Simulation summary

Formula & Space group & System & Theory & Result & lab value \\
\hline
SrAlSiH & P-3m1, #164 & - & r²SCAN+D3 & formation energy -0.53 eV per atom & - \\
chalcopyrite ZnGeAs2 & - & temperature: 300 & self-consistent phonons (a learned potential corrected by r²SCAN, on DFT's structure as the potential relaxed it when warm) & lowest static frequency in the superlattice at 300 K by SCPH in a potential corrected to r2SCAN 42 cm⁻¹; static frequency of the softest mode that doubles the cell at 300 K by SCPH in a potential corrected to r2SCAN 59 cm⁻¹; static frequency of the lowest optical mode at Γ at 300 K by SCPH in a potential corrected to r2SCAN 73 cm⁻¹; static frequency of the lowest optical mode at Γ, if it's polar, at 300 K by SCPH in a potential corrected to r2SCAN 73 cm⁻¹; anharmonicity σ at 300 K by SCPH in a potential corrected to r2SCAN 0.19; volume at 300 K by SCPH in a potential corrected to r2SCAN 22.70 Å³ per atom & volume 22.40 Å³/atom (diffraction) \\